First-principles data

Compound & Space group & Case & Method & Result & expt. \\
\hline
EuMn$_2$P$_2$ & P$\bar{3}$m1, #164 & in the unit cell of EuMn$_2$As$_2$ & r²SCAN & calculated band gap 0.00 eV & unstrained EuMn2P2 (trigonal CaAl2Si2-type, P-3m1): band gap = 0.68 eV (single crystal, 300 K, FTIR transmission) \\
SrHfPdAs2 & I-4m2 & - & PET-OMat-S (machine-learned potential) & formation energy -0.95 eV/atom & - \\
BaTe & Pm-3m & - & DD-RSH-CAM & calculated smallest direct gap 1.765 eV & - \\
Sc$_2$Pt$_3$Al & R$\bar{3}$m, #166 & - & PBEsol & volume 16.6 Å³/atom & - \\
ZnAu2Al & P4/mmm & - & HSE06 & bulk modulus 128 GPa & - \\
La2AuCu & P4/mmm & - & PET-OMat-S (machine-learned potential) & bulk modulus 58 GPa & - \\
hexagonal Laves phase ZrAl$_2$ & - & - & PBEsol & calculated band gap 0.00 eV & band gap = 0 eV (a metal, no gap) \\
CaO & - & - & PBEsol & bulk modulus 116 GPa & bulk modulus = 112 GPa (300 K, adiabatic) \\